[PBE0] BaLaCu2O4 [Pmma]: theoretical smallest direct gap = 3.74 eV, density ρ = 6.22 g/cm³, energy above the lowest-energy combination of other phases = 34 meV/atom
[r2SCAN+U] NiCoFeO2(BO3) [Pbam]: theoretical smallest direct gap = 1.87 eV
[DFT (r2SCAN)] La2YCuO5 [P31m]: theoretical smallest direct gap = 2.54 eV
[hybrid DFT (HSE06)] CsMoO3F [P-421m]: theoretical smallest direct gap = 2.91 eV
[hybrid DFT (HSE06)] K2SiB6As [R-3m]: theoretical smallest direct gap = 2.76 eV
[r2SCAN0] SiO2 [Ia-3]: theoretical smallest direct gap = 9.11 eV, density ρ = 2.67 g/cm³, energy above the lowest-energy combination of other phases = 22 meV/atom [measured: SiO2 (P42/mnm): optical gap = 8.75 eV (single crystal, 290 K, optical absorption threshold); SiO2 (amorphous, fused quartz): density = 2200 kg/m³, or 2.2 g/cm³ (298 K)]
[hybrid DFT (HSE06)] La2HfO5 [Cmc21]: theoretical smallest direct gap = 4.92 eV, theoretical E_g (with SOC) = 4.85 eV
[DFT (r2SCAN)] BaMnSc2S5 [Pnnm]: theoretical smallest direct gap = 1.72 eV
[hybrid DFT (HSE06)] Cu3PSe2S2 [Pmn21]: theoretical smallest direct gap = 1.61 eV
[r2SCAN+U] MnTiO3F [Cc]: theoretical smallest direct gap = 0.96 eV
[DFT (r2SCAN)] Si2B2O7 [C2], no spin: theoretical smallest direct gap = 6.32 eV
[DFT (r2SCAN)] MgPtMoO6 [P2/c]: theoretical smallest direct gap = 0.82 eV